DFT results

- trigonal CaZn2P2 [No. 164]: DFT-PBE lattice parameter along the a axis 4.044 angstrom, unit-cell parameter c 6.836 angstrom; vs expt.: a = 4.038, c = 6.836 Å (CaAl2Si2 type, X-ray diffraction)
- scheelite-type CaWO4: LAK lattice parameter along the a axis 5.264 angstrom, unit-cell parameter c 11.429 angstrom; vs expt.: a = 5.242, c = 11.372 Å (scheelite, 298 K, X-ray diffraction)
- tetragonal Nb5Si3 [No. 140]: vdW-DF3-opt2 lattice parameter along the a axis 6.577 angstrom, unit-cell parameter c 11.864 angstrom; vs expt.: a = 6.569, c = 11.88 Å (α, Cr5B3 type (D8l))
- PdIn [Pm-3m]: vdW-DF-cx lattice parameter along the a axis 3.253 angstrom; vs expt.: a = 3.25 Å (B2)
- chalcopyrite AgAlS2: HSEsol lattice parameter along the a axis 5.658 angstrom, unit-cell parameter c 10.354 angstrom; vs expt.: a = 5.707, c = 10.28 Å (chalcopyrite, 298 K)
- Pt [Fm-3m]: OFR2 lattice parameter along the a axis 3.923 angstrom; vs expt.: a = 3.92 Å (cubic)
- monoclinic Zn2MoO4(SeO3) [No. 4]: r²SCAN0 lattice parameter along the a axis 5.127 angstrom, length of lattice vector b 8.282 angstrom, unit-cell parameter c 7.204 angstrom, crystallographic angle β 98.76 °
- Heusler Ru2MnGe: r²SCAN0 lattice parameter along the a axis 5.965 angstrom; vs expt.: a = 5.985 Å (L21, 298 K)
- cubic Laves phase GdAl2: PBE+D3 lattice parameter along the a axis 7.803 angstrom; vs expt.: a = 7.9 Å (powder)
- monoclinic KClO3: RPBE lattice parameter along the a axis 4.939 angstrom, length of lattice vector b 5.920 angstrom, unit-cell parameter c 7.841 angstrom, crystallographic angle β 111.91 °; vs expt.: a = 4.657, b = 5.591, c = 7.099 Å (single crystal, single-crystal X-ray diffraction, on the paper's own axes)
- cubic GaV4S8 [No. 216]: vdW-DF-cx lattice parameter along the a axis 9.543 angstrom; vs expt.: a = 9.661 Å (300 K, X-ray powder diffraction)
- antifluorite Be2C: DFT-PBE lattice parameter along the a axis 4.328 angstrom; vs expt.: a = 4.33 Å (CaF2 type)
- orthorhombic CaTaO2N [No. 26]: BEEF-vdW lattice parameter along the a axis 7.859 angstrom, length of lattice vector b 5.618 angstrom, unit-cell parameter c 5.738 angstrom
- ScCl3 [R-3]: AM05 (remark: it relaxed far from the starting structure) lattice parameter along the a axis 6.437 angstrom, unit-cell parameter c 28.163 angstrom; vs expt.: a = 6.384, c = 17.78 Å (BiI3 type)
- rhombohedral Sb2Te3 [R-3m]: DFT-PBE lattice parameter along the a axis 4.328 angstrom, unit-cell parameter c 32.980 angstrom; vs expt.: a = 4.25 Å
- LuCo3 [R-3m]: DFT-PBEsol lattice parameter along the a axis 4.846 angstrom, unit-cell parameter c 23.756 angstrom; vs expt.: a = 4.955, c = 24.101 Å (PuNi3 type, X-ray diffraction)